First-principles data

At the an estimate of Ce³⁺'s light (PBEsol ΔSCF and a learned potential's force constants) level, SrAl2Se4 (space group Cccm) shows an estimated ΔE_Stokes(Ce³⁺) of 0.16 eV and a predicted full width at half maximum of each of the two Ce³⁺ emission sub-bands at room temperature of 155 meV.
According to an estimate of Ce³⁺'s light (PBEsol ΔSCF and a learned potential's force constants), Ca2P2Se6 (space group P21/c) has an estimated ΔE_Stokes(Ce³⁺) of 0.50 eV and a predicted full width at half maximum of each of the two Ce³⁺ emission sub-bands at room temperature of 271 meV.